Simulation summary

Y3TlZn2 (space group #164) was studied in GGA-PBEsol, where its mean atomic volume equals 23 Å³/atom.

Within MACE-MPA-0 (machine-learned potential), LaNi2B2C (space group #139) is found to have a mean atomic volume of 12 Å³/atom.

Within GGA-PBE, ZnTe is found to have a mean atomic volume of 30 Å³/atom. Experimentally, it has a volume of 28.22 Å³/atom (diffraction).

Al (pressure: 9 GPa) was studied in GGA-PBE, where its mean atomic volume equals 15 Å³/atom. As measured, Al (Fm-3m) at ambient pressure has a volume of 16.60 Å³/atom (diffraction).